| formula | symmetry | case | theory | remark | work function φ [eV] | observed |
|---|---|---|---|---|---|---|
| InAl$_6$ | - | (100)-oriented slab, ≈14-Å-thick layer, film plane {221} in the underlying cubic frame, outermost Al exchanged for Sn | DFT (LDA) | - | 4.26 | - |
| L12 Fe$_3$Ga(111) | #221 | film 6.2 angstroms in thickness | DFT-PBEsol | - | 4.97 | - |
| rhodium (Rh) | - | (111) facet, film 15.3 angstroms in thickness | DFT-PBEsol | - | 5.29 | work function = 5.46 eV (single crystal, (111) face, recommended value from a review of measurements) |
| MgZr2TiBi2 | Immm | (100) surface, 8.3 Å film | DFT (LDA) | - | 3.76 | - |
| NbV | - | (100)-oriented slab, approx. thickness 8 Å, Cr instead of the outermost V | DFT (LDA) | - | 3.93 | - |
| hexagonal dihafnium sulfide (Hf$_2$S) | #194 | (10-10) facet, film 11.6 angstroms in thickness | DFT-PBE | - | 3.90 | - |
| tantalum carbide (TaC) | - | (11-20)-oriented slab, approx. thickness 8 Å, V instead of the outermost Ta | DFT-PBEsol | - | 4.02 | - |
| MoTe2 | P21/m | sheet, 1 layer | DFT (LDA) | - | 4.68 | MoTe2 (1T' (monoclinic), P21/m): work function = 4.5 eV (film, UPS) |
| tetragonal iridium oxide (IrO$_2$) | #136 | (100) facet, film 9.0 angstroms in thickness | DFT-PBE | - | 6.33 | - |
| orthorhombic Hf$_2$CN(010) | #59 | film 4.6 angstroms in thickness | DFT (r2SCAN) | - | 2.34 | - |
| Hf$_2$ZrSe$_5$Te | - | nanosheet | DFT-PBEsol | doubtful | 5.02 | - |
| α-lanthanum dicarbide(001) | - | film 6.5 angstroms in thickness | DFT (LDA) | doubtful | 4.26 | - |